First-principles data

We ran PBEsol on the (11-20) surface plane of rhombohedral FePdSi<sub>4</sub> (space group R-3m, rhombohedral) (3.8 Å film) and found that its magnetic moment is 0.14 μB per atom.
When monoclinic TiNbCu<sub>2</sub> (space group P2/m, monoclinic) is calculated with PBEsol, the formation energy is 0.00 eV per atom.
We ran r2SCAN on V<sub>O</sub><sup>×</sup> (next to 3 Al and 1 Cu) in hexagonal AuCuAl<sub>2</sub>O<sub>4</sub> (space group P-6m2, hexagonal) (32-atom cell) and found that its mean outward shift of the defect site's first shell of neighbours is -0.085 Å and its largest shift of a host atom is 0.338 Å.
We ran PET-OMAD-S (machine-learned potential) on the (010) surface of Nb2AsP (space group Pc) (19.1 Å film) and found that its surface energy is 1.98 J/m².
We ran PBE on a neutral Si vacancy in TiSi2O6 (space group C222) (36-atom cell, from the pure elements) (remark: doubtful) and found that its formation energy is 13.26 eV.
We ran r2SCAN on the (100) surface of Y3Al2 (space group P42/mnm) (16.5 Å film) and found that its density of states within about 0.2 eV of the Fermi level is 0.965 states/eV per atom.
We ran PBEsol on tetragonal ordered Cs<sub>0.5</sub>K<sub>0.5</sub>HF<sub>2</sub> (space group I422, tetragonal) (under -1.5% of biaxial strain in the (001) plane) and found that its lattice constant a is 5.836 Å and its lattice constant c is 7.395 Å.
When V<sub>Co</sub><sup>×</sup> in tetragonal CoNiSi<sub>4</sub> (space group P4/mmm, tetragonal) (under -1% of biaxial strain in the (001) plane, 24-atom cell) is calculated with LDA, the density of states within about 0.4 eV of the Fermi level is 0.236 states/eV per atom.
When cubic Hf<sub>4</sub>C<sub>3</sub>N (space group Pm-3m, cubic) is calculated with PBE, the volume is 12.3 Å³ per atom.
When YScN2 (space group P4/mmm) is calculated with HSE06, the calculated smallest direct gap is 0.958 eV.
We ran PET-MAD-S 1.6 (machine-learned potential) on the (010) surface plane of monoclinic ordered AlP<sub>0.75</sub>As<sub>0.25</sub> (space group Cm, monoclinic) (9.8 Å film) and found that its surface energy is 0.95 J/m².
We ran PET-MAD-S 1.6+D3(BJ) (machine-learned potential) on a sheet of WMoS3Se (space group Cm) (1 layer) and found that its cleavage energy is 0.50 J/m².
When In substituting for Au (6-fold site) in Cs4Au7Sn2 (space group R-3m) (1 in 14) is calculated with PBEsol, the substitution energy is 0.32 eV.
When the (010) surface plane of orthorhombic Ga<sub>3</sub>As<sub>2</sub>Sb (space group Imm2, orthorhombic) (18.5 Å film) is calculated with revTPSS, the calculated band gap is 0.52 eV.
When rhombohedral PdCoOSe (space group R3m, rhombohedral) is calculated with PBE, the lowest optical phonon at the zone centre (negative if imaginary) is 102.7 cm⁻¹.
When SrMg2Sb2 (space group P-3m1) is calculated with HSE06@PBE, the calculated widest gap near the Fermi level is 1.550 eV and the calculated gap between filled and empty levels is 1.550 eV.
Experiment gives Ag (phase not stated) a band gap of 0 eV (a metal, no gap). We ran PBE+D3 on rhombohedral Ag (space group R-3m, rhombohedral) and found that its calculated band gap is 0.00 eV.
When trigonal ordered In<sub>0.5</sub>Al<sub>0.5</sub>Sb (space group P3m1, trigonal) is calculated with PET-OMat-S (machine-learned potential), the volume is 33.3 Å³ per atom.
Measurements on undoped W0.5Mo0.5S2 (alloy, P63/mmc) find a band gap of 1.4 eV (photoluminescence at ambient conditions). We ran optB88-vdW on V<sub>S</sub><sup>×</sup> (next to 3 W) in hexagonal ordered W<sub>0.5</sub>Mo<sub>0.5</sub>S<sub>2</sub> (space group P-6m2, hexagonal) (under +2.25% of biaxial strain in the (0001) plane, 24-atom cell) and found that its calculated widest gap near the Fermi level is 0.411 eV and its calculated gap between filled and empty levels is 0.411 eV.
When the (001) surface plane of monoclinic NiCu (space group C2/m, monoclinic) (8.4 Å film) is calculated with LDA, the surface energy is 2.39 J/m².
We ran RPBE on the (001) surface of Sc2AlN3 (space group I4/mmm) (19.6 Å film) and found that its electron affinity is 2.50 eV.
In the lab, GaSb (F-43m) shows a = 6.096 Å (zincblende, 298 K) and a density of 5.61 g/cm³ (300 K). When zinc-blende GaSb (space group F-43m) is calculated with PBE, the lattice constant a is 6.215 Å, the density is 5.297 g/cm³, the mean distance to the nearest neighbour is 2.691 Å and the mean distance from Sb to its 4 nearest neighbours is 2.691 Å.
When the (110) surface of half-Heusler ScAuSn (space group F-43m) (9.1 Å film) is calculated with PBEsol, the work function is 4.15 eV.
When V<sub>P</sub><sup>×</sup> (site 1 of 6) in trigonal ordered In<sub>0.5</sub>Ga<sub>0.5</sub>P (space group P3m1, trigonal) (36-atom cell, from the pure elements) is calculated with PW91 (remark: doubtful: it includes the strain energy of another functional's geometry), the formation energy is 2.22 eV.
We ran PBE on the (11-20) surface plane of rhombohedral BAlAsSb (space group R3m, rhombohedral) (7.8 Å film) and found that its electron affinity is 4.34 eV.
We ran LDA on a neutral Cu interstitial in wurtzite MgSe (space group P63mc) (36-atom cell) (remark: doubtful: the moment doesn't fit the electron count, so bands are partly filled on this k-mesh) and found that its net spin moment of the cell is 0.505 μB and its largest spin moment on one atom is 0.075 μB.
When Hg<sub>Al</sub> (site 1 of 2) in triclinic Sc<sub>3</sub>GaAl<sub>2</sub>N<sub>6</sub> (space group P1, triclinic) (1 in 4) is calculated with PBEsol, the lattice constant a is 3.463 Å, the lattice constant b is 4.690 Å, the lattice constant c is 9.334 Å, the mean distance from the doped site to its 4 nearest neighbours is 2.238 Å and the change in volume per atom is 1.946 %.
We ran optB88-vdW on Cu substituting for Au (next to 6 Ga and 3 Zn) in AuZnGa (space group P31m) (1 in 9) and found that its density of states within about 0.4 eV of the Fermi level is 0.284 states/eV per atom.
We ran PBE+D3(BJ) on a neutral S vacancy (next to 2 Hf and 1 Ti) in HfTi2ZrS8 (space group P2/m) (24-atom cell) (remark: doubtful: the moment doesn't fit the electron count, so bands are partly filled on this k-mesh) and found that its net spin moment of the cell is 1.102 μB and its largest spin moment on one atom is 0.308 μB.
We ran PBE on the (11-20) surface plane of trigonal Al<sub>2</sub>NP (space group P3m1, trigonal) (5.2 Å film) and found that its mean distance to the nearest neighbour is 1.975 Å, its distance between the film's outermost nuclei is 4.352 Å and its shortest distance between two atoms is 1.815 Å.
We ran HSE06@PBE on HfZrO4 (space group I-4m2) and found that its calculated widest gap near the Fermi level is 6.027 eV and its calculated gap between filled and empty levels is 6.027 eV.
When In6TeSSe4 (space group Cm, No. 8) is calculated with PBE+D3(BJ), the mean spacing of the layers is 8.354 Å.